Calculated properties

Task: estimate the TASK result for RbNaLi2S2 in P4mm.
Answer: m_h* (harmonic average over directions) 1.274 mₑ

Q: What does M06 give for rhombohedral SbGaF6 in No. 148 (using the SbAlF6 cell parameters)?
A: The calculated energy band gap is 6.04 eV.

Q: What does r²SCAN+D3(BJ) give for Cs2AgAlCl6 in Fm-3m (on the lattice of Cs2KAlCl6)?
A: The frequency of the lowest Γ-point optical mode (negative values denote imaginary frequencies) is 26.51 cm^-1, the average electronic part of the relative permittivity is 2.972, the static refractive index n(0) averaged over directions is 1.724 and the birefringence (n_e − n_o) is 0.000.

Task: estimate the r²SCAN result for trigonal Pb3Mg3Se5Te in No. 156 (using the Cd3Mg3Se5Te cell parameters) (remark: without LO-TO splitting).
Answer: ω_max(Γ) 341 cm^-1

Task: estimate the HISS result for Cu3Co4Ge2 in P-3m1.
Answer: near-Fermi-level density of states (DOS, window half-width ≈ 0.2 eV) 0.224 states/eV per atom, degree of spin polarisation around E_F -13.20 % and maximum spin magnetic moment on a single atom 1.967 μB

Q: What does PBEsol+DMFT give for tetragonal CaPd3B in No. 99?
A: The maximum long-time d-shell magnetic moment in the paramagnetic phase is 0.016 μB, the maximum equal-time d-shell moment is 0.693 μB and the mass enhancement factor is 1.007.

Task: estimate the BEEF-vdW result for orthorhombic Ti2SeS in No. 74 (remark: doubtful: it relaxed to a cell whose proportions differ from the given one's by over 8%).
Answer: mean atomic volume 18.7 A^3/atom

Q: What does rMS-RPBEl give for tetragonal LaScPt2Zn in No. 119 (+3% equibiaxial strain in (001))?
A: The mean atomic volume is 21.5 A^3/atom.

Q: What does HSE06 give for trigonal Lu5YO9 in No. 157?
A: The calculated minimum direct energy gap is 5.579 eV.

Q: What does PBEsol give for monoclinic Zr2TaNbO8F2 in No. 3 (biaxially strained by +2.25% in the (001) plane, cell otherwise fixed)?
A: The frequency of the lowest Γ-point optical mode (negative values denote imaginary frequencies) is 97.19 cm^-1.

Q: What does PET-OMat-S (machine-learned potential) give for Sr3Ag2Sn2P4 in P-3m1?
A: The mean atomic volume is 25.4 A^3/atom.

Task: estimate the PBEsol result for CaRhF6 in R-3 (remark: without LO-TO splitting).
Answer: ω_max(Γ) 612 cm^-1

Q: What does PET-OMAD-S (machine-learned potential) give for WRuSi2 in P-6m2?
A: The mean atomic volume is 14.2 A^3/atom.

Q: What does HISS give for tetragonal RuCd2 in No. 140?
A: The mean atomic volume is 18.9 A^3/atom.

Q: What does SevenNet-l3i5 (machine-learned potential) give for hexagonal Pd2Ge in P-62m?
A: The mean atomic volume is 15.5 A^3/atom.

Task: estimate the r²SCAN result for cubic CaLi2 in No. 227 (using the CaAl2 cell parameters).
Answer: average nearest-neighbor distance 2.983 angstrom and average Li-site bond length (6 nearest neighbors) 2.821 angstrom

Task: estimate the r²SCAN result for tetragonal HfInS in No. 129.
Answer: mean atomic volume 19.9 A^3/atom

Q: What does r²SCANh give for monoclinic RbSnInBr4Cl2 in No. 5 (-2.4% equibiaxial strain in (001))?
A: The calculated minimum direct energy gap is 3.299 eV.

Q: What does HSE06 give for TlGa4AlP6 in P3m1?
A: The calculated minimum direct energy gap is 1.614 eV, the m_h* (harmonic average over directions) is 0.305 mₑ, the shear modulus (VRH average) is 49.83 GPa, the E_VRH is 124.3 GPa, the elastic stiffness c11 is 155.5 GPa and the elastic stiffness c12 is 47.73 GPa.

Q: What does N12 give for tetragonal LaYAuZn in No. 99?
A: The elastic stiffness c13 is 50.12 GPa, the elastic stiffness c33 is 97.37 GPa, the elastic stiffness c44 is 34.33 GPa, the Poisson's ratio ν_H in the Hill approximation is 0.297, the longitudinal wave velocity of the polycrystalline aggregate is 3.559 km/s and the S-wave velocity of the polycrystalline material is 1.912 km/s.

Q: What does PET-MAD-S 1.6 (machine-learned potential) give for tetragonal Tl2CaGeS4 in No. 121?
A: The mean atomic volume is 25.9 A^3/atom.

Q: What does PBEsol give for tetragonal CaRuRhAs2 in No. 119?
A: The basal-plane resistivity scaling figure of merit (ρ_0λ) is 23.38 10⁻¹⁶ Ω m², the out-of-plane (c-axis) ρλ product is 13.42 10⁻¹⁶ Ω m², the Poisson's ratio ν_H in the Hill approximation is 0.286, the longitudinal wave velocity of the polycrystalline aggregate is 4.772 km/s, the S-wave velocity of the polycrystalline material is 2.614 km/s and the Debye temperature from elastic wave velocities is 333.4 K.

Task: estimate the MACE-MPA-0 (machine-learned potential) result for ZrRuNiMg in F-43m.
Answer: enthalpy of formation -0.35 eV per atom

Q: What does HSE06 give for orthorhombic Zn2Hf2BiSb in No. 74?
A: The enthalpy of formation is -0.31 eV per atom.

Task: estimate the GW (G₀W₀@HSE06) result for monoclinic Sr2YAgSe4 in No. 10.
Answer: calculated minimum direct energy gap 2.671 eV

Q: What does PBEsol give for Na2YAgI5Br in P1 (remark: doubtful)?
A: The m_h* (harmonic average over directions) is 0.759 mₑ.

Q: What does r²SCAN give for monoclinic Mg3Zn3S2Te3Se in No. 8 (uniaxially strained by +1% along [010])?
A: The maximum first-shell bond length around magnesium is 2.788 angstrom and the mean strain normal to the load axis is -0.312 %.

Task: estimate the PBEsol result for tetragonal TiAlC2 in No. 123.
Answer: mean atomic volume 9.8 A^3/atom

Task: estimate the LDA result for trigonal CsLiCdF6 in No. 149.
Answer: enthalpy of formation -2.14 eV per atom

Task: estimate the PBEsol result for tetragonal TiAu2 in No. 129.
Answer: bulk resistivity at room temperature 14.7 micro-ohm cm

Task: estimate the SevenNet-0 (machine-learned potential) result for LaNbO4 in I41/a.
Answer: mean atomic volume 14.5 A^3/atom
When LaNbO4 (C2/c) is measured, the volume is 13.85 Å³/atom (diffraction).

Q: What does r²SCAN+rVV10+SOC give for monoclinic Pb3ZnSTe2Se in No. 6?
A: The calculated energy band gap is 0.50 eV.